First-principles data

[GGA-PBEsol] AlBN2 (Cm, no. 8), (010) face, 5.4 Å film: surface energy = 1.64 J m-2
[r²SCAN] RuCoPd2Si8 (P2/m, no. 10), neutral antisite Si on the Pd sublattice (Si_Pd) (site 1 of 2), 24-atom cell, from the pure elements (remark: doubtful: it includes the strain energy of another functional's geometry): formation energy E_f = 2.15 eV
[PBE0@PBE] In3Al2GaP3As3 (Cm), (010) surface, 12.3 Å film: ionisation energy = 5.95 eV
[PET-OMat-S (machine-learned potential)] NiPt3As8 (R-3, no. 148): K0 = 131 GPa
[GGA-PBE] VNbO4 (Cmmm, no. 65): magnetic moment = 0.32 μB/atom
[GGA-PBEsol] Ni2GeSi (Pmc21, no. 26), (010) face, 5.6 Å film: work function φ = 4.23 eV
[GGA-PBE] Al3GaO6 (Cm, no. 8): theoretical band gap = 3.92 eV; vs experiment: Al3GaO6 (alloy, R-3c): band gap = 7.88 eV (film, XPS energy-loss onset)
[GGA-PBEsol] orthorhombic nickel germanide: ΔHf = -0.36 eV/atom
[r²SCAN] Al2CO (P-6m2), (11-20) surface, 3.5 Å film: CBM depth below vacuum = 3.13 eV
[WC] K2MnF4 (I4/mmm): largest atomic spin magnetic moment = 4.516 μ_B; vs experiment: ordered moment = 4.54 μB (K2NiF4 type, single crystal, for Mn, 4.2 K, neutron scattering)
[GGA-PBEsol] CoCuSi2, (010)-oriented slab, about 11 Å thick (on the ordered crystal's own axes), with Ag for the outermost Cu: ⟨dNN⟩ = 2.302 Å, vertical distance between the top and bottom atoms = 10.64 Å, substituent–host nearest-neighbor distance in the film = 2.505 Å
[r2SCAN+D3(BJ)] WHf3Se8 (Pmm2, no. 25), S incorporated on the Se sublattice (S_Se) (site 2 of 4), 1 in 16: electronic DOS in a window of about ±0.4 eV centered on the Fermi energy = 0.325 states/eV per atom